## SiC (space group Imm2, No. 44), ε_biax = +3% in the (001) plane
DFT-PBEsol results
mean atomic volume: 11.8 Å3/atom
experiment: unstrained SiC (R3m): volume = 10.33 Å³/atom (diffraction)

## Mg₄Si₃GeN₈ (space group P1, No. 1), under uniaxial strain of +1.2% in the [010] direction
PET-OMAD-S+D3(BJ) (machine-learned potential) results
mean atomic volume: 10.8 Å3/atom

## ordered Sn₀.₂₅Si₀.₇₅ (space group P4̄m2, No. 115), under uniaxial strain of -1.5% in the [100] direction
SCAN results
mean atomic volume: 23.0 Å3/atom

## Hg₂Cd₄TeSSe₄ (space group Cm, No. 8)
Stillinger-Weber (force field) results
mean atomic volume: 28.3 Å3/atom

## TiAl (space group Cmcm, No. 63)
DFT-PBEsol results
mean atomic volume: 16.1 Å3/atom

## LiZn2ScSe4 (space group I-42m)
PBEsol0 results
mean atomic volume: 23.8 Å3/atom

## InGa₃NAs₃ (space group Pm, No. 6)
DFT-HSE06 results
mean atomic volume: 20.7 Å3/atom

## Ti₂Pd (space group P4/nmm, No. 129)
vdW-DF-cx results
mean atomic volume: 15.8 Å3/atom
experiment: Ti2Pd (I4/mmm): volume = 16.00 Å³/atom (diffraction)

## YScGe₂ (space group Amm2, No. 38)
MACE-MPA-0 (machine-learned potential) results
mean atomic volume: 21.3 Å3/atom

## Cs₂NaAlBr₆ (space group Fm3̄m, No. 225)
PET-MAD-S 1.6 (machine-learned potential) results
mean atomic volume: 32.3 Å3/atom

## Sc₂RuIr (space group P4/mmm, No. 123)
SevenNet-0 (machine-learned potential) results
mean atomic volume: 16.7 Å3/atom

## NiZn₄Cu₂ (space group I4/mmm, No. 139)
DFT-PBEsol results
mean atomic volume: 13.3 Å3/atom